Calculated properties

1. ordered Ge₁.₅Si₁.₅N₄ (space group R3): vdW-DF-cx electron band mass 0.39 mₑ
2. Ni₂SiGe₂ (space group P6₃/mmc): PBE mean atomic volume 14.4 Å^3/atom
3. MgZnHf₂O₆ (space group R3): LDA mean atomic volume 11.1 Å^3/atom
4. ordered Sn₀.₄Ge₀.₆ (space group Cm), +2.25% equibiaxial strain in (001): LDA electronic DOS in a window of about ±0.2 eV centered on the Fermi energy 0.079 states/eV per atom
5. ordered Si₀.₅Ge₀.₅ (space group P6₃mc), ε_biax = -4.5% in the (112̄0) plane, all other strains zero: GFN1-xTB (tight binding) elastic strain energy 60.18 meV atom⁻¹, average in-plane stress (tensile positive) -10.13 GPa
6. ordered CoGe₀.₅Si₀.₅ (space group P2₁), -0.5% equibiaxial strain in (001): PBEsol mean atomic volume 11.2 Å^3/atom
7. PbSiCSn (space group R3m): r²SCAN+rVV10 unit-cell edge length a 3.176 Å, c-axis length 27.31 Å, ρ 7.640 g/cm^3, average distance from each atom to its closest neighbor 2.229 Å
8. Mg₄SSeTe₂ (space group Aem2): PET-OMAD-S (machine-learned potential) isotropic shear modulus μ (Hill approximation) 13.44 GPa, VRH-averaged elastic modulus E 36.40 GPa, highest Gamma-point phonon wavenumber of the calculated cell 320.9 cm⁻¹, energy relative to the ordered Pmm2 structure -13.41 meV atom⁻¹
9. Heusler TaRu2Al (space group Fm-3m), on the lattice of MoRu2Al: PBEsol average distance from each atom to its closest neighbor 2.622 Å, mean distance between the tantalum site and the 8 closest atoms 2.622 Å
10. ordered W₀.₅Mo₀.₅N (space group Pmm2), +2.25% shear, axes [010] and [100]: PET-MAD-S 1.6 (machine-learned potential) elastic strain energy 1.318 meV atom⁻¹, shear stress 1.997 GPa
11. CaHgOS (space group P63mc): r2SCAN mean atomic volume 19.9 Å^3/atom
12. TiSiN2O (space group Cc), -0.5% uniaxial strain along [001]: SevenNet-0 (machine-learned potential) (remark: without LO-TO splitting) highest optical phonon frequency at Γ 900 cm⁻¹
13. WP (space group P6₃mc): r2SCAN ρ 10.89 g/cm^3, average distance from each atom to its closest neighbor 2.381 Å, unit-cell edge length a 3.059 Å, c-axis length 8.083 Å, mean distance between the phosphorus site and the 4 closest atoms 2.397 Å; vs measured: WP (MnP type, Pnma): density = 12.06 g/cm³ (direct density measurement)
14. YTaO₄ (space group Cmmm): PBE mean atomic volume 13.5 Å^3/atom; vs measured: YTaO4 (P2/c): volume = 12.21 Å³/atom (diffraction)
15. rock-salt HfN (space group Fm-3m): PBE mean atomic volume 11.7 Å^3/atom; vs measured: volume = 11.53 Å³/atom (diffraction)
16. Cu₂ScAlO₄ (space group P3̄m1): MACE-MPA-0 (machine-learned potential) mean atomic volume 11.8 Å^3/atom